Calculated properties

Task: estimate the GGA-PBEsol result for the Sr2OS (11-20) surface in R-3m (7.8 Å film).
Answer: E_vac − E_VBM 4.2 eV

Task: estimate the PBE0@PBE result for the (110) surface of zinc-blende CdS in F-43m (10.5 Å film).
Answer: E_vac − E_VBM 7.0 eV
In the lab, CdS (phase not stated) shows an ionisation energy of 6.7 eV (single crystal, (110) face, 1x1 surface).

Task: estimate the GGA-PBE result for the La2CdSnO6 (0 0 1) surface in P2_1/c (9.0 Å film).
Answer: E_vac − E_VBM 5.5 eV

Q: What does GGA-PBE give for a sheet of Ga8Te3SeS4 (remark: doubtful)?
A: The E_vac − E_VBM is 5.1 eV.

Q: What does r²SCAN+rVV10 give for a 2D slab of ZrPI in P3m1 (2 layers) (remark: doubtful)?
A: The E_vac − E_VBM is 6.8 eV.

Q: What does r²SCAN+D3(BJ) give for a (110) film of GaP (about 10 Å thick)?
A: The E_vac − E_VBM is 5.6 eV.

Q: What does LDA give for a 2D slab of rhombohedral Bi2Se3 (2 layers)?
A: The E_vac − E_VBM is 5.9 eV.

Task: estimate the WC result for the Ge3SSeTe (11-20) surface in P3m1 (5.9 Å film).
Answer: E_vac − E_VBM 4.7 eV

Task: estimate the GGA-PBE result for the ordered In0.8Al0.2P (1 0 0) surface in Imm2 (8.3 Å film).
Answer: E_vac − E_VBM 5.4 eV

Q: What does r²SCAN give for a 2D slab of TiS3?
A: The E_vac − E_VBM is 5.6 eV.

Task: estimate the rSCAN result for the ordered AlAs0.5P0.5 (11-20) surface in P3m1 (9.8 Å film).
Answer: E_vac − E_VBM 5.9 eV

Q: What does PBE+D3(BJ) give for the wurtzite MgTe (11-20) surface (13.8 Å film)?
A: The E_vac − E_VBM is 5.8 eV.

Q: What does HSE06 give for the (001) surface of rutile TiO2 in P42/mnm (8.9 Å film)?
A: The E_vac − E_VBM is 7.4 eV.
As measured, it has an ionisation energy of 7.36 eV (single crystal, (001) face, photoelectron spectroscopy).

Q: What does PBE+D3(BJ) give for the (001) surface of rock-salt RbCl in Fm-3m (13.1 Å film)?
A: The E_vac − E_VBM is 6.0 eV.

Q: What does r²SCAN give for a 2D slab of Sb3GaSe4Te2 (remark: doubtful)?
A: The E_vac − E_VBM is 5.1 eV.

Q: What does r²SCAN+D3(BJ)-ATM give for the (010) surface of Si4CGe3 in Cm (3.7 Å film)?
A: The E_vac − E_VBM is 5.2 eV.

Q: What does GGA-PBEsol give for the LiAsSe2 (1 1 0) surface in C2/m (5.4 Å film)?
A: The E_vac − E_VBM is 5.2 eV.

Q: What does HSE06@PBE give for the orthorhombic perovskite SrZrO3 (0 0 1) surface in Pnma (8.6 Å film)?
A: The E_vac − E_VBM is 7.0 eV.

Task: estimate the GGA-PBEsol result for the SnSi5 (0 1 0) surface in Imm2 (5.9 Å film, hydrogen-capped).
Answer: E_vac − E_VBM 4.3 eV

Task: estimate the r²SCAN result for the LiAlPI (11-20) surface in R3m (6.3 Å film) (remark: doubtful: the cells may differ in a second way, such as a distortion that only some of them made, so their differences needn't come from the stated change).
Answer: E_vac − E_VBM 5.0 eV

Task: estimate the LDA result for a 2D slab of In3TeSeS in Cm (2 layers).
Answer: E_vac − E_VBM 5.6 eV

Q: What does HSE03 give for a sheet of CdCl2-type CoCl2 in R-3m (5 layers)?
A: The E_vac − E_VBM is 8.1 eV.

Task: estimate the LDA result for a 2D slab of 4H-SnS2 (1 layer).
Answer: E_vac − E_VBM 6.9 eV
When SnS2 (P-3m1) is measured, the ionisation energy is 6.44 eV (single crystal, 300 K, slight surface contamination, possible band bending, XPS).

Task: estimate the r²SCAN+D4 result for the KI (1 1 0) surface in Pm-3m (12.3 Å film).
Answer: E_vac − E_VBM 5.3 eV
Measurements on KI (Fm-3m) find an ionisation energy of 7 eV (approximate intrinsic photoelectric threshold, photoemission threshold).

Q: What does GGA-PBEsol give for the Ga4AlP2As3 (1 0 0) surface in I-4m2 (7.9 Å film)?
A: The E_vac − E_VBM is 5.2 eV.

Task: estimate the LDA+U result for a 2D slab of Sn3V2O8 in C2 (2 layers).
Answer: E_vac − E_VBM 5.8 eV

Q: What does WC give for the (001) surface of rock-salt AgCl in Fm-3m (13.6 Å film)?
A: The E_vac − E_VBM is 5.3 eV.
Experiment gives AgCl (Fm-3m) an ionisation energy of 6 eV (photoemission threshold).

Q: What does GGA-PBEsol give for the ordered In0.8Al0.2Sb (0 1 0) surface in Cm (9.1 Å film)?
A: The E_vac − E_VBM is 4.7 eV.

Q: What does HSE06@PBE give for the K2HgO2 (1 0 0) surface in I4/mmm (3.9 Å film)?
A: The E_vac − E_VBM is 4.1 eV.

Q: What does HSE06@PBE give for a 2D slab of BiSb3Se4Te2 in Pm (2 layers) (remark: doubtful)?
A: The E_vac − E_VBM is 5.6 eV.

Task: estimate the HSE06@PBE result for the (001) surface of ZnS in P42/mnm (15.2 Å film).
Answer: E_vac − E_VBM 6.8 eV
Measurements on ZnS (phase not stated) find an ionisation energy of 7.5 eV (photothreshold).

Q: What does WC give for a 2D slab of CrI2Cl?
A: The E_vac − E_VBM is 5.9 eV.